DFT results

Crystal; Space group; measured; Theory; Cell volume per atom [Å3/atom]
BeGaBS4; I222; -; HSEsol; 18.8
alpha-PbO2-type GeO2; Pbcn; GeO2 (P42/mnm): volume = 9.20 Å³/atom (diffraction); DFT-r2SCAN; 9.1
cubic Au2GdMg; Fm-3m, No. 225; -; r²SCAN+rVV10; 20.6
trigonal Cl6KTi3; P-31m, No. 162; -; r²SCANh; 25.8
GdZn3P3; P63/mmc; -; r²SCAN+rVV10; 19.3
rhombohedral NaScSe2; R-3m, No. 166; -; HSEsol; 22.4
orthorhombic K2HfF6 (potassium hexafluorohafnate); Cmcm, No. 63; -; r²SCAN+rVV10; 13.9
orthorhombic AsGdO2Th; Cmce, No. 64; -; DFT-r2SCAN; 18.5
rhombohedral Al3BeN5Zr; R3m, No. 160; -; DFT-r2SCAN; 10.5
rhombohedral KO2Tl; R-3m, No. 166; -; r²SCAN+rVV10; 15.5
CsAgSiCl6; P-1; -; r²SCAN+rVV10; 28.0
monoclinic LaMoN3; C2/c, No. 15; -; DFT-r2SCAN; 16.3
orthorhombic ordered Cs0.25K0.5Li0.25Sn; Cmcm, No. 63; -; DFT-r2SCAN; 39.3
antiperovskite AlLa3N; -; -; r²SCAN+rVV10; 26.3
BaCaMo2O8; P-3m1; -; DFT-HSE06; 19.0
orthorhombic SbSI (antimony sulfoiodide); Pmmn, No. 59; SbSI (Pnma): volume = 29.49 Å³/atom (diffraction); r²SCAN+D4; 33.5
rhombohedral ordered Cs0.75Li1.25MoO4; R3, No. 146; -; DFT-r2SCAN; 19.3
tetragonal BaPdSe2; I-42d, No. 122; -; DFT-PBE; 26.4
cubic F6TcV; Fm-3m, No. 225; -; r²SCAN+U; 15.6
orthorhombic CaLuNi3Si5; Ima2, No. 46; -; DFT-PBE; 15.0
orthorhombic BIrW; Pnma, No. 62; -; DFT-r2SCAN; 11.9
monoclinic Al3Sc2Si2; C2/m, No. 12; -; DFT-PBE; 17.1
hexagonal S6Th2Zr; P-62m, No. 189; -; DFT-r2SCAN; 20.8
orthorhombic Bi2O3 (bismuth(III) oxide); Pnma, No. 62; Bi2O3 (P-421c): volume = 16.88 Å³/atom (diffraction); DFT-r2SCAN; 15.3
orthorhombic Cl5N2Sr4; Immm, No. 71; -; r²SCAN+rVV10; 24.3
trigonal Cu7S8Y3; P3m1, No. 156; -; DFT-PBE; 18.3
triclinic Au3RbSn2; P-1, No. 2; -; DFT-r2SCAN; 28.9
cubic K2WO4 (dipotassium tungstate); Fd-3m, No. 227; K2WO4 (C2/m): volume = 18.36 Å³/atom (diffraction); DFT-r2SCAN; 17.6
monoclinic F9Fr3Mn2; C2, No. 5; -; r²SCAN+U+rVV10; 18.4
tetragonal Br2Tl; I4_1/a, No. 88; Br2Tl (Pnna): volume = 36.14 Å³/atom (diffraction); DFT-PBE; 39.5
rhombohedral Ir4SnTe7; R3, No. 146; -; optB86b-vdW; 22.8
rhombohedral ordered Mg0.5Zn0.5S; R-3m, No. 166; -; r²SCAN+rVV10; 16.8